tetragonal Ge1 P2 Sc4 Se1 (space group P4/mmm, tetragonal); r2SCAN meta-GGA; bulk modulus 94 GPa
rhombohedral Br1 In1 Se1 (space group R3m, rhombohedral), (11-26)-oriented surface; r²SCAN+rVV10; surface energy 0.36 J/m2
hexagonal As6 Ca6 Cu3 Rh1 Zn2 (space group P-62m, hexagonal); HSE06 hybrid DFT; net moment 0.00 μB/atom
cubic N7 Ti8 (space group P4332, cubic); DFT (PBEsol); bulk modulus 258 GPa
La4NiBi3S (space group R3m), (01-18) surface; r2SCAN meta-GGA (remark: on the Ni side of (01−18)); barrier to splitting gaseous H2 in r2SCAN 0 eV
Mg3B2N4 (space group Ccce); HSE06 hybrid DFT; volume 14.4 Å³/atom
trigonal Re4 Ti5 (space group P-3m1, trigonal); r2SCAN meta-GGA; volume 15.4 Å³/atom
orthorhombic Ge1 Pt1 Y2 (space group Amm2, orthorhombic), H_i; r2SCAN meta-GGA; binding energy of one added H atom 0.49 eV; volume that one added H atom takes up 4.0 Å³; change of the cell's net moment with one H atom added 0.00 μB
cubic Ag3 Ge3 P6 Pb2 (space group I-43m, cubic); r2SCAN meta-GGA; density 6.30 g/cm³; energy above competing phases 4 meV/atom; cohesive energy 3.35 eV/atom
LiCo2Ge (space group Fm-3m); r2SCAN meta-GGA; energy of formation -0.07 eV/atom
monoclinic Cd3 Se1 Te2 (space group Cc, monoclinic), (010)-oriented surface, atoms: as cut, against: InP; r²SCAN+rVV10; semilocal ionisation energy 5.15 eV; semilocal electron affinity 4.11 eV; barrier for electrons from InP without a hybrid 0.21 eV; barrier for holes from InP without a hybrid -0.23 eV; limiting barrier from InP without a hybrid -0.23 eV
rock-salt VC; r2SCAN meta-GGA; volume 8.9 Å³/atom; vs experiment: volume 9.14 Å³/atom (diffraction)
triclinic Bi1 F36 Na6 Nb5 (space group P1, triclinic); optB86b-vdW; density 3.53 g/cm³; energy above competing phases 44 meV/atom
orthorhombic ZnSnN2 (space group Pna21, orthorhombic), (121)-oriented surface; r2SCAN meta-GGA (remark: may be polar); surface energy 1.71 J/m2
pyrochlore Sm2Pt2O7, Ca_Sm; the study of a defect (r²SCAN, against HSE06's band edges, with one trapped carrier's self-interaction removed); defect's formation energy in mid-gap, under the growth that favours it -0.12 eV
Co2Sb3As (space group P21); r²SCAN+rVV10; density 8.28 g/cm³; energy above competing phases 33 meV/atom; cohesive energy 3.73 eV/atom; states at Fermi level 0.03 per eV per atom
orthorhombic Ca1 O4 Si1 Zn1 (space group Pnma, orthorhombic); a hybrid's calculation of manganese's light (HSE06 ΔSCF on r²SCAN+U's structure, scaled to measurement); energy of Mn²⁺'s emission 1.83 eV
YPd2Sn (space group Fm-3m); r2SCAN meta-GGA; volume 19.3 Å³/atom; vs experiment: volume 18.96 Å³/atom (diffraction)
orthorhombic Al2 B2 Fe2 Pd1 (space group Cmmm, orthorhombic); r2SCAN meta-GGA; computed band gap 0.00 eV
Mo2Tc2C3 (space group P-6m2), (10-17) surface; r2SCAN meta-GGA; surface energy 3.42 J/m2
tetragonal Cu1 P2 Zr1 (space group P4/nmm, tetragonal); r2SCAN meta-GGA; energy of formation -0.85 eV/atom
tetragonal Mg3 O12 S2 Se1 (space group I41/amd, tetragonal), (100)-oriented surface; r2SCAN meta-GGA; surface energy 0.34 J/m2
monoclinic Ag1 Ga1 S1 Se1 (space group Cc, monoclinic), P_S; the study of a defect (r²SCAN, against HSE06's band edges); defect's formation energy in mid-gap, under the growth that favours it 0.88 eV
Zn2As2O7 (space group C2/c); DD-r²SCANH with spin-orbit coupling; computed band gap 5.76 eV
tetragonal ordered CsMg4Sb0.375As2.625 (space group P4/mmm, tetragonal); r2SCAN meta-GGA; shear modulus 19 GPa; Young's modulus 46 GPa
Zr5Sn4 (space group P63/mcm); DFT-LDA; shear modulus 73 GPa; Young's modulus 183 GPa
trigonal Ba2 Cs2 O4 Sr1 (space group P-3m1, trigonal); G0W0 with the Bethe-Salpeter equation (from r²SCAN); energy of the lowest direct exciton by G0W0 and the Bethe-Salpeter equation 2.93 eV; computed binding energy of the exciton that the optical gap counts 0.32 eV
sulvanite Cu3NbS4, (100)-oriented surface; r2SCAN meta-GGA; surface energy 0.49 J/m2
trigonal Al1 Cu1 Mg3 Te5 (space group P3m1, trigonal), no spin; r²SCAN+rVV10; volume 26.9 Å³/atom
orthorhombic Bi1 Ge2 Rh5 (space group Pbam, orthorhombic); r²SCAN+rVV10; density 11.64 g/cm³; energy above competing phases 163 meV/atom; cohesive energy 5.22 eV/atom; states at Fermi level 0.41 per eV per atom
LiNbO3-type ZnGeO3 (space group R3c, rhombohedral), Li_i; a hydrogen-like model (on r²SCAN's band mass) (remark: a hydrogen-like estimate); defect's donor level, below the conduction-band bottom 0.01 eV; defect's deepest level, from the nearer band edge 0.01 eV
orthorhombic ordered MnGa0.5Al1.5B (space group Pmmn, orthorhombic); r2SCAN meta-GGA; volume 12.0 Å³/atom